DFT results

| Compound | Space group | System | Functional | Remark | Result | experiment |
|---|---|---|---|---|---|---|
| orthorhombic Al3AsSb2 | Imm2 | +1.6% isotropic strain within the (001) plane | HSE06@PBE | - | theoretical smallest valence-to-conduction band gap at the same k-point 1.747 eV | - |
| orthorhombic Li2O2Pd | Immm | +1% isotropic strain within the (100) plane | DFT (PBE) | - | volume per atom 11 Å^3/atom | unstrained Li2O2Pd (Immm): volume 10.41 Å³/atom (diffraction) |
| hexagonal Al3Co2Cu3 | P-6m2 | lattice fixed to that of Rh2Cu3Al3 | DFT (PBE) | - | near-Fermi-level density of states (DOS, window half-width ≈ 0.2 eV) 0.731 states/eV per atom; electron spin polarization in an energy window around EF -15.58 %; largest single-site spin moment (m_max) 0.637 μ_B | - |
| rhombohedral ordered Sn0.5Si0.5C | R3m | +0.8% isotropic strain within the (0001) plane | PET-OMAD-S (machine-learned potential) | - | volume per atom 13 Å^3/atom | - |
| orthorhombic Cs2Pt3S2Se2 | Fmm2 | - | HSE06@PBE | - | theoretical smallest valence-to-conduction band gap at the same k-point 2.516 eV | - |
| trigonal CrHf2N3 | P-3m1 | +4.5% isotropic strain within the (0001) plane | PET-OMat-S (machine-learned potential) | - | total energy per atom referenced to zero strain 53.14 meV per atom; avg. in-plane stress (+ = tension) 17.85 GPa | - |
| Pb2ZnI6 | P3m1 | - | PBEsol+D3 | - | enthalpy of formation -1.1 eV atom⁻¹ | - |
| VSnPtSe6 | P3m1 | -1% biaxial strain in the (0001) plane | rev-vdW-DF2 | - | near-Fermi-level density of states (DOS, window half-width ≈ 0.2 eV) 0.354 states/eV per atom; electron spin polarization in an energy window around EF 69.97 %; largest single-site spin moment (m_max) 1.398 μ_B; total energy per atom referenced to zero strain 1.764 meV per atom; avg. in-plane stress (+ = tension) -1.279 GPa | - |
| CrFeAs | P-62m | - | DFT (PBE) | not the ground state | enthalpy of formation -0.1 eV atom⁻¹ | - |
| cubic O3SiSn | Pm-3m | - | r2SCAN meta-GGA | - | conduction-band effective mass 0.33 m_e | - |
| tetragonal AgCu2Sn | P4/mmm | - | DFT (PBE) | - | K0 97 GPa | - |
| monoclinic ordered Ga0.5Al0.5Sb | C2/m | -2% isotropic strain within the (001) plane | r2SCAN meta-GGA | - | a-axis length 6.447 Å; unit cell dimension b 4.909 Å; c lattice constant 6.604 Å; density 6.202 g cm⁻³; average distance from each atom to its closest neighbor 2.792 Å; smallest first-neighbour distance of antimony 2.772 Å | - |
| bismuth sulfobromide (BiSBr) | - | two-dimensional crystal | PW91 | - | conduction-band effective mass 0.16 m_e | - |
| tetragonal BGaP2 | P-4m2 | - | PET-OMat-S (machine-learned potential) | - | enthalpy of formation -0.2 eV atom⁻¹ | - |
| TiMo2ReS8 | P3m1 | - | DFT (PBEsol) | - | net magnetic moment μ 0.0 μ_B/atom | - |
| tolbachite (copper(II) chloride) | C2/m | - | LDA (VWN) | - | largest single-site spin moment (m_max) 0.000 μ_B | ordered moment 0.5 μB (monoclinic layered, for Cu, 2 K, neutron powder diffraction) |
| trigonal silicon carbide (SiC) | P3m1 | - | Tersoff (force field) | - | volume per atom 10 Å^3/atom | SiC (24-layer polytype, R3m): volume 10.37 Å³/atom (diffraction) |
| delta-Al3Ni2 | - | - | DFT (PBE) | - | a-axis length 4.042 Å; c lattice constant 4.906 Å; density 4.744 g cm⁻³; average distance from each atom to its closest neighbor 2.444 Å; smallest first-neighbour distance of nickel 2.442 Å; longest center-to-vertex distance in the Ni coordination polyhedron 2.741 Å | a = 4.036, c = 4.901 Å (hexagonal), density 4.9 g/cm³ |
| CdZn2S3 | Imm2 | -0.5% biaxial strain in the (100) plane | Stillinger-Weber (force field) | - | volume per atom 21 Å^3/atom | - |
| orthorhombic MoSi6W2 | C222 | (010) biaxial strain, ε∥ = -3%, ε⊥ = 0 | PET-OMAD-S (machine-learned potential) | - | total energy per atom referenced to zero strain 42.72 meV per atom; avg. in-plane stress (+ = tension) -18.60 GPa | - |
| tetragonal cesium lead iodide (CsPbI3) | I4/mcm | +3.6% [100] uniaxial strain, lateral dimensions fixed | rSCAN | - | hole conductivity effective mass (directional harmonic mean) 0.210 m_e | - |
| TaNbS5 | Pmn21 | - | RPBE | doubtful: it includes the strain energy of another functional's geometry | enthalpy of formation -0.7 eV atom⁻¹ | - |
| orthorhombic Fe2MnNi6Pd3 | Pmm2 | +1.6% isotropic strain within the (001) plane | DFT (PBEsol) | - | volume per atom 12 Å^3/atom | - |
| orthorhombic ordered GeZr0.5Ti0.5O3 | Pmm2 | - | DFT (PBEsol) | - | conduction-band effective mass 0.44 m_e | - |